formula; symmetry; system; experimental value; theory; remark; highest-frequency Γ mode without LO–TO splitting [cm⁻¹]
CdAs2; I4122; -2.25% uniaxial strain along [110], other dimensions held; -; LDA; without LO-TO splitting; 261
Sc3Zr; Pm-3m; -; -; MACE-MPA-0 (machine-learned potential); without LO-TO splitting; 194
Ta4CN3; P2/m; -; -; PBEsol; without LO-TO splitting; 755
silicon diselenide (SiSe2); Ibam; under 8 GPa; SiSe2 (bulk chain structure of edge-sharing tetrahedra, Ibam) at ambient pressure: highest zone-centre phonon 515 cm⁻¹ (Raman); r2SCAN+D3(BJ); without LO-TO splitting; 527
AgTaCl6; R-3; under 1 GPa; -; rev-vdW-DF2; without LO-TO splitting; 374
Ga4PAsSb2; Pmm2; +1.5% uniaxial strain along [010], other dimensions held; -; vdW-DF3-opt2; without LO-TO splitting; 308
Cd2HgSe3; Cc; (001)-plane biaxial strain: +1.5%, cell clamped out of plane; -; Stillinger-Weber (force field); without LO-TO splitting; 244
Nb5VC6; P-3m1; -; -; PBEsol; without LO-TO splitting; 665
AgCuTl2S4; I-42m; +3.6% biaxial strain parallel to (001); -; SG4; without LO-TO splitting; 281
CoTeI; Pmmn; -; -; rVV10; without LO-TO splitting; 231
Al2B4N5Sb; R3; -; -; PET-OMAD-S (machine-learned potential); without LO-TO splitting; 1165
AlBiO4; Cmmm; -; -; r2SCAN; without LO-TO splitting; 721
PbSbNO2; Ima2; -; -; PBEsol; without LO-TO splitting; 801
InAgZn; P-6m2; -; -; PBEsol; without LO-TO splitting; 173
β-cristobalite silica; I-42d; +3% [110]/[001] shear strain; unstrained SiO2 (rutile (stishovite), P42/mnm): highest zone-centre phonon 967 cm⁻¹ (Raman scattering); non-SCC DFTB (tight binding); without LO-TO splitting; 1174
ScBa2TaO6; Amm2; -; -; PBEsol; without LO-TO splitting; 747